First-principles data

When Pb₃Si₂C₃ [Pm] is calculated with PET-MAD-S 1.6 (machine-learned potential) (remark: without LO-TO splitting), the highest phonon wavenumber at q = 0 (without LO–TO splitting) is 1830 cm^-1. We ran DFT (PBEsol) on the platinum germanide PtGe [P2₁3] and found that its mean atomic volume is 16.1 Å3/atom. Measurements on PtGe (Pnma) find a volume of 16.14 Å³/atom (diffraction). When Ga₂In₂Se₃Te [P3m1] is calculated with PET-OMat-S+D3(BJ) (machine-learned potential), the frequency of the lowest Γ-point optical mode (negative values denote imaginary frequencies) is 18.07 cm^-1. We ran optB88-vdW on CrMoN2 [P63/mmc] (+1.2% biaxial strain in the (0001) plane) and found that its calculated bandgap is 0.00 eV. When the copper indium scandium oxide Cu₂InScO₄ [P2/m] (cell parameters taken from Cu₂InAlO₄) is calculated with revTPSS (remark: doubtful), the hole effective mass (harmonic mean over directions) is 4.292 m0. We ran PET-MAD-S 1.6 (machine-learned potential) on the indium tungsten oxide In₂WO₆ [P4₂/mnm] (ε_biax = +2% in the (001) plane) and found that its strain energy Es is 9.338 meV/atom and its average in-plane normal stress (+ tensile, − compressive) is 5.921 GPa. When Li₆CTe [P6̄m2] is calculated with DFT (PBEsol), the mean atomic volume is 15.0 Å3/atom. We ran PET-OMAD-S (machine-learned potential) on GeSi₉ [R3m] (-1.6% strain applied along the [0001] axis) and found that its strain energy Es is 2.375 meV/atom and its uniaxial tensile stress (negative in compression) is -2.346 GPa.